DFT results

| Crystal | Symmetry | System | experimental value | Theory | Remark | Result |
|---|---|---|---|---|---|---|
| Cu2As | P4/nmm | - | - | PBEsol | without LO-TO splitting | highest phonon wavenumber at q = 0 (without LO–TO splitting) 235 cm^-1 |
| w-BN | P63mc | - | BN (hexagonal (layered), P63/mmc): smallest direct gap = 6.42 eV (film, 300 K, photocurrent excitation spectroscopy) | LDA | - | theoretical lowest direct band-gap energy E_dir 8.186 eV |
| AlBN2 | P-4m2 | +4.5% shear strain between [001] and [100] | - | PBEsol | - | conduction-band effective mass 0.41 m₀ |
| ScAl2N3 | P3m1 | +3% uniaxial strain along [0001] | - | PBEsol | doubtful | harmonic mean of the directional hole effective masses 0.992 m₀ |
| zinc-blende CdS | - | -2.25% biaxial strain in the (111) plane, other dimensions held | unstrained CdS (β, zincblende, F-43m): band gap = 2.5 eV | HSE06@PBE | - | theoretical energy band gap 2.10 eV |
| Li | Fm-3m | - | density = 0.5445 g/cm³ (ccp, 78 K), a = 4.379 Å (fcc, 79 K) | PBEsol | - | volumetric mass density 0.572 g/cm^3; average nearest-neighbor distance 3.055 Å; unit-cell parameter a 4.320 Å; average Li-site bond length (12 nearest neighbors) 3.055 Å |
| LuIn3 | Pm-3m | - | - | PBEsol | - | average DOS within approximately ±0.2 eV of the Fermi level 0.421 states/eV per atom; isotropically averaged Drude plasma energy 6.647 eV; ρ × λ (directional average) 10.63 10⁻¹⁶ Ω m² |
| Co4HfZrSi4 | Cmmm | - | - | PBEsol | - | longitudinal acoustic velocity (polycrystalline average) 6.759 km s⁻¹; polycrystalline transverse sound velocity 3.850 km s⁻¹; θD from the mean sound velocity 541.1 K |
| CdTe | Cmc21 | - | CdTe (F-43m): volume = 34.01 Å³/atom (diffraction) | PBE | - | cell volume per atom 35.9 Å^3/atom |
| Cd2SeTe | P-4m2 | - | - | GW (G0W0@PBEsol) | - | theoretical lowest direct band-gap energy E_dir 1.026 eV |
| CdCS3 | R-3c | - | - | PBEsol | - | bulk elastic modulus 54 GPa |
| zinc-blende ZnSe | F-43m | +1% biaxial strain in the (001) plane | ZnSe (F-43m): band gap = 2.7 eV (p-type) | TASK | - | theoretical lowest direct band-gap energy E_dir 2.845 eV |
| K3As | P6_3/mmc | - | - | PBEsol | without LO-TO splitting | highest phonon wavenumber at q = 0 (without LO–TO splitting) 140 cm^-1 |
| LiPtGa2 | Fm-3m | - | - | PBEsol | without LO-TO splitting | highest phonon wavenumber at q = 0 (without LO–TO splitting) 351 cm^-1 |
| Hf2TaC2N | P-3m1 | - | - | r2SCAN | - | E_f -1.33 eV per atom |
| NbMo2 | I4/mmm | - | - | PET-MAD-S 1.6 (machine-learned potential) | - | cell volume per atom 16.5 Å^3/atom |
| WCu2Pt | P4/mmm | - | - | PBEsol | - | elastic tensor component C13 211.8 GPa; elastic tensor component C33 213.8 GPa; elastic tensor component C44 47.52 GPa; isotropically averaged Drude plasma energy 5.155 eV; free-carrier plasma energy in the ab plane 5.828 eV; unscreened plasma frequency along c 3.433 eV |
| NiCu2Al | F-43m | - | - | PBE | - | cell volume per atom 12.2 Å^3/atom |
| TiOs | Pm-3m | on the lattice of HfOs | - | PBEsol | - | isotropically averaged Drude plasma energy 3.597 eV; ρ × λ (directional average) 25.69 10⁻¹⁶ Ω m²; Poisson's ratio (Hill) 0.217; longitudinal acoustic velocity (polycrystalline average) 4.523 km s⁻¹; polycrystalline transverse sound velocity 2.717 km s⁻¹; θD from the mean sound velocity 349.6 K |
| Li2CaGeO4 | I-42m | +4.5% biaxial strain in the (001) plane | - | PBEsol | - | VRH shear modulus G 46.97 GPa; Young's modulus (Voigt–Reuss–Hill average) 116.1 GPa; elastic tensor component C11 163.4 GPa; elastic tensor component C12 2.52 GPa; elastic tensor component C13 51.10 GPa |
| TiNbN | P3m1 | - | - | PBEsol | - | θD from the mean sound velocity 579.9 K |
| β-Sn | - | +1% biaxial strain in the (001) plane | - | PBEsol | - | relative change in the (001) interplanar spacing -0.659 % |
| rock-salt YAs | - | - | - | PBEsol | - | bulk elastic modulus 83 GPa |
| LiMgAs | F-43m | at 5 GPa | - | PBEsol | - | harmonic mean of the directional hole effective masses 0.298 m₀ |
| ordered Ge0.25Si0.75 | P3m1 | -0.8% biaxial strain in the (0001) plane | - | HSE06 | - | theoretical lowest direct band-gap energy E_dir 1.594 eV |
| B3 BeTe | - | -2% uniaxial strain along [111] | - | PW91 | - | cell volume per atom 22.5 Å^3/atom |
| CsAu | Pm-3m | +2.4% biaxial strain in the (110) plane | - | PBEsol | - | harmonic mean of the directional hole effective masses 0.153 m₀; VRH shear modulus G 7.55 GPa; Young's modulus (Voigt–Reuss–Hill average) 18.92 GPa; ΔE vs. the undeformed cell 3.322 meV atom⁻¹; direction-averaged in-plane stress σip (positive for tension) 0.594 GPa |
| CoCuAl3 | P3m1 | - | - | r2SCAN | - | average DOS within approximately ±0.2 eV of the Fermi level 0.250 states/eV per atom; VRH shear modulus G 93.87 GPa; Young's modulus (Voigt–Reuss–Hill average) 229.0 GPa; elastic tensor component C11 256.1 GPa; elastic tensor component C12 81.22 GPa; elastic tensor component C13 62.55 GPa |
| CsCl-type MgPd | Pm-3m | +2% biaxial strain in the (001) plane | - | PET-OMAD-S (machine-learned potential) | - | ΔE vs. the undeformed cell 0.336 meV atom⁻¹; direction-averaged in-plane stress σip (positive for tension) 0.638 GPa |
| CrW | Pm-3m | - | - | r2SCAN | - | average DOS within approximately ±0.4 eV of the Fermi level 0.475 states/eV per atom |
| C | R-3m | at 3 GPa | C (Fd-3m) at ambient pressure: volume = 5.67 Å³/atom (303 K, diffraction) | GFN1-xTB (tight binding) | - | cell volume per atom 8.1 Å^3/atom |
| rock-salt LaTe | Fm-3m | -3% biaxial strain in the (111) plane | - | MACE-MPA-0 (machine-learned potential) | without LO-TO splitting | highest phonon wavenumber at q = 0 (without LO–TO splitting) 141 cm^-1 |